{"compound": "ordered Mg₀.₅Zn₀.₅O", "space_group": "P6̄m2, No. 187", "system": "biaxial ε∥ = +3%, (101̄0) plane", "method": "r²SCAN", "lattice parameter c [Å]": 4.404, "density ρ [g/cm³]": 4.428, "mean nearest-neighbour distance [Å]": 1.997, "d_min(Mg–first shell) [Å]": 1.995, "maximum first-shell bond length around magnesium [Å]": 2.202, "strain along the (101̄0) plane normal [%]": -3.633}
{"compound": "Ga2 In1 Sb3", "space_group": "C222₁, No. 20", "method": "PBEsol", "polycrystalline shear modulus in the Voigt-Reuss-Hill approximation [GPa]": 26.51, "polycrystalline Young's modulus (Hill) [GPa]": 67.17, "Poisson's ratio (Hill)": 0.267, "Vickers hardness (empirical model) [GPa]": 4.003, "polycrystalline longitudinal sound velocity [km/s]": 3.849, "polycrystalline transverse sound velocity [km/s]": 2.171}
{"compound": "Cd1 S1 Te3 Zn3", "space_group": "Amm2, No. 38", "method": "Stillinger-Weber (force field)", "atomic volume [A^3/atom]": 27.4}
{"compound": "CoSnSi", "space_group": "F-43m", "method": "PBEsol", "formation energy [eV/atom]": -0.18}
{"compound": "antiperovskite Mg₃NBi", "system": "P = 20 GPa", "method": "r²SCAN", "lattice parameter along the a axis [Å]": 4.144, "density ρ [g/cm³]": 6.906, "mean nearest-neighbour distance [Å]": 2.243, "d_min(Bi–first shell) [Å]": 2.930, "maximum first-shell bond length around bismuth [Å]": 2.930, "volumetric change [%]": -15.76}
{"compound": "Ru2 Si2 Sr1", "space_group": "I4/mmm, No. 139", "method": "r²SCAN", "bulk resistivity at room temperature [μΩ·cm]": 27.3}
{"compound": "MgCd2Zn2O5", "space_group": "R3m", "system": "-1% biaxial strain in the (10-10) plane", "method": "r²SCAN", "computed direct gap Eg,dir [eV]": 0.681}
{"compound": "Ca1 Ga2 O7 P2", "space_group": "R32, No. 155", "method": "r²SCAN", "formation energy [eV/atom]": -2.18}
{"compound": "Ag2 Pb1 Si1 Te4", "space_group": "I4̄2m, No. 121", "method": "r²SCAN", "remark": "without LO-TO splitting", "maximum zone-center phonon frequency (no LO-TO splitting) [cm^-1]": 331}
{"compound": "ordered CdSe₀.₅Te₀.₅", "space_group": "R3m, No. 160", "system": "-2% strain applied along the [0001] axis", "method": "bond-order (force field)", "total energy per atom referenced to zero strain [meV atom⁻¹]": 2.101, "σ (uniaxial, tension positive) [GPa]": -1.001}
{"compound": "Ag2TlBiCl6", "space_group": "R3", "system": "+1% biaxial strain in the (0001) plane", "method": "PBEsol", "lowest zone-center optical phonon frequency (negative if imaginary) [cm^-1]": 34.16, "ε∞ (isotropic average)": 4.545, "isotropically averaged refractive index n(λ → ∞)": 2.132, "refractive index difference ne − no": -0.058}
{"compound": "Al2 Ga1 In3 P6", "space_group": "P4̄m2, No. 115", "method": "PBEsol", "polycrystalline transverse sound velocity [km/s]": 3.119, "Debye temperature (elastic) [K]": 365.4}
{"compound": "N4 Nb1 V2 Zr1", "space_group": "P4/mmm, No. 123", "method": "SevenNet-0 (machine-learned potential)", "remark": "not the ground state; without LO-TO splitting", "maximum zone-center phonon frequency (no LO-TO splitting) [cm^-1]": 564}
{"compound": "Ca1 Te4 Tl2", "space_group": "Cccm, No. 66", "method": "r²SCAN", "atomic volume [A^3/atom]": 35.4}
{"compound": "Au1 Pt1 Sr1 Zn1", "space_group": "R3m, No. 160", "method": "PBEsol", "computed Eg [eV]": 0.00}
{"compound": "Cd1 In1 Sc2", "space_group": "Fm3̄m, No. 225", "method": "r2SCAN+SOC", "DOS near EF (about ±0.2 eV) [states/eV per atom]": 0.809, "avg. Fermi velocity vF [10⁵ m/s]": 2.705}
{"compound": "VRh3", "space_group": "Pm-3m", "system": "-1.2% uniaxial strain along [001]", "method": "PET-MAD-S 1.6 (machine-learned potential)", "atomic volume [A^3/atom]": 13.4, "observed": "unstrained VRh3 (Pm-3m): volume 13.55 Å³/atom (diffraction)"}
{"compound": "Cs1 La1 S2", "space_group": "P6₃/mmc, No. 194", "method": "r²SCAN", "average electron effective mass [m₀]": 0.63}
{"compound": "C2 Ta1 Ti1", "space_group": "Pmmn, No. 59", "method": "PBEsol", "formation energy [eV/atom]": -0.86}
{"compound": "Al3 Pd1 Ta1 Ti1", "space_group": "Amm2, No. 38", "method": "PBEsol", "formation energy [eV/atom]": -0.47}
{"compound": "Hg5S2Se2Te", "space_group": "I-4m2", "method": "Stillinger-Weber (force field)", "elastic stiffness constant C44 [GPa]": 23.22, "Poisson's ratio (Hill)": 0.348, "polycrystalline longitudinal sound velocity [km/s]": 3.120, "polycrystalline transverse sound velocity [km/s]": 1.506, "Debye temperature (elastic) [K]": 166.3}
{"compound": "Au1 Ga2 Mg4 Pt3", "space_group": "C2, No. 5", "system": "biaxial ε∥ = +3%, (001) plane", "method": "optB86b-vdW", "DOS near EF (about ±0.2 eV) [states/eV per atom]": 0.307}
{"compound": "B2 O4 S1 Sc2 Se1", "space_group": "Cm, No. 8", "method": "LDA", "average electron effective mass [m₀]": 1.41}
{"compound": "Ag2 Ca1 Mg2", "space_group": "I4/mmm, No. 139", "system": "biaxial ε∥ = +2%, (100) plane", "method": "r²SCAN", "lowest zone-center optical phonon frequency (negative if imaginary) [cm^-1]": 80.37}
{"compound": "Ba1 Be1 H1 Sb1", "space_group": "P3m1, No. 156", "method": "r²SCAN", "remark": "without LO-TO splitting", "maximum zone-center phonon frequency (no LO-TO splitting) [cm^-1]": 1519}
{"compound": "Si4CGe3", "space_group": "Amm2", "method": "r²SCAN", "DOS near EF (about ±0.4 eV) [states/eV per atom]": 0.076}
{"compound": "RhNiCu2", "space_group": "Pmm2", "method": "r2SCAN+rVV10", "atomic volume [A^3/atom]": 11.9}
{"compound": "ordered Sr₀.₂₅Ca₀.₇₅S", "space_group": "P4/mmm, No. 123", "method": "mBEEF", "remark": "doubtful", "average electron effective mass [m₀]": 0.46}
{"compound": "Sc3Sb2S", "space_group": "P-3m1", "method": "MACE-MPA-0 (machine-learned potential)", "formation energy [eV/atom]": -1.20}
{"compound": "ordered Sn₀.₂₅Si₀.₇₅", "space_group": "P4̄m2, No. 115", "system": "P = 0.5 GPa", "method": "PBEsol", "remark": "without LO-TO splitting", "maximum zone-center phonon frequency (no LO-TO splitting) [cm^-1]": 458}
{"compound": "Ag2 Sr1 Y1", "space_group": "Fm3̄m, No. 225", "method": "r²SCAN", "atomic volume [A^3/atom]": 26.1}
{"compound": "In2GaAs2Sb", "space_group": "Cm", "method": "HSE06", "computed Eg [eV]": 0.16}